Simulation summary

| compound | symmetry | experiment | method | remark | volume [Å³ per atom] |
|---|---|---|---|---|---|
| orthorhombic palladium disulfide | Pbca, #61 | volume 18.99 Å³/atom (diffraction) | revPBE+D3 | - | 17.0 |
| rutile ruthenium(IV) oxide | - | volume 10.46 Å³/atom (diffraction) | HSE06+D3 | - | 10.3 |
| Zn2In2S5 | R3m | volume 22.00 Å³/atom (diffraction) | revPBE+D3 | - | 21.5 |
| scheelite-type calcium molybdate | I4_1/a, #88 | volume 12.98 Å³/atom (diffraction) | vdW-DF2 | - | 13.9 |
| monoclinic In6S7 (hexaindium heptasulfide) | P2_1/m, #11 | volume 22.86 Å³/atom (diffraction) | PBE+D3 | - | 22.8 |
| orthorhombic In4Te3 (tetraindium tritelluride) | Pnnm, #58 | volume 31.62 Å³/atom (diffraction) | rVV10 | - | 34.2 |
| tetragonal Cd12Ge17B8O58 | P-4, #81 | volume 11.02 Å³/atom (293 K, diffraction) | BEEF-vdW | - | 11.7 |
| Ti2Ag | I4/mmm | - | rev-vdW-DF2 | - | 16.9 |
| AlB2-type lutetium diboride | - | volume 11.26 Å³/atom (diffraction) | vdW-DF3-opt2 | - | 11.0 |
| RbCuZrS3 | Cmcm | - | HSE06+D3 | - | 21.2 |
| tetragonal Tl2TeBr6 | P4/mnc, #128 | volume 33.10 Å³/atom (diffraction) | HSE06 | - | 35.6 |
| Lu5Si3 | P63/mcm | volume 22.35 Å³/atom (diffraction) | PET-OMATPES (a learned potential that was trained on r2SCAN), at its own relaxed structure and not DFT's | - | 22.3 |
| B1 sodium bromide | - | volume 26.64 Å³/atom (diffraction) | optB86b-vdW | - | 26.3 |
| monoclinic copper(II) oxide | C2/c, #15 | volume 9.85 Å³/atom (diffraction) | rev-vdW-DF2 | - | 11.0 |
| inverse spinel magnesium ferrite | Imma, #74 | MgFe2O4 (P4122): volume 9.98 Å³/atom (diffraction) | PBE+D3 | D3 may have made this false | 10.3 |
| Be3Al2Si6O18 | P6/mcc | volume 11.64 Å³/atom (diffraction) | revTPSS | - | 11.9 |
| orthorhombic CdYCsSe3 | Cmcm, #63 | volume 30.91 Å³/atom (153 K, diffraction) | B3LYP | - | 34.4 |
| hexagonal Laves phase Os2Sc | - | - | vdW-DF2 | - | 17.8 |
| tetragonal YNaTe4O10 | P4_2/nbc, #133 | volume 16.82 Å³/atom (298 K, diffraction) | BLYP | - | 18.6 |
| rhombohedral Tl3AsSe3 (thallium arsenic selenide) | R3m, #160 | volume 28.50 Å³/atom (diffraction) | revPBE+D3 | - | 28.2 |
| orthorhombic RhLa | Cmcm, #63 | - | PBE | - | 23.9 |
| zinc blende cuprous fluoride | - | - | HSE06 | - | 14.4 |
| monoclinic EuKSiS4 | P2_1, #4 | volume 24.64 Å³/atom (170 K, diffraction) | BEEF-vdW | - | 26.9 |
| NbI5 | P-1 | volume 37.95 Å³/atom (diffraction) | r2SCAN+rVV10 | - | 38.5 |
| orthorhombic FeOCl (ferric oxychloride) | Pmmn, #59 | volume 16.47 Å³/atom (diffraction) | HSEsol | - | 17.1 |
| hexagonal AgYbGe | P-62m, #189 | volume 19.81 Å³/atom (diffraction) | MS2 | - | 19.9 |
| cobalt triantimonide skutterudite | - | volume 23.05 Å³/atom (diffraction) | PBE+U | - | 23.6 |
| Nb4AlC3 | P63/mmc | - | rev-vdW-DF2 | - | 12.9 |
| monoclinic Li3BO3 (lithium orthoborate) | P2_1/c, #14 | volume 8.74 Å³/atom (diffraction) | revPBE+D3 | - | 8.4 |
| Tl2SeO4 | Pnma | volume 18.91 Å³/atom (diffraction) | revTPSS | it relaxed far from the starting structure | 19.1 |
| bismutocolumbite (bismuth niobate) | - | volume 13.83 Å³/atom (diffraction) | PBE+D3 | - | 14.0 |
| spinel CdFe2O4 | Fd-3m | - | revPBE+D3 | - | 12.0 |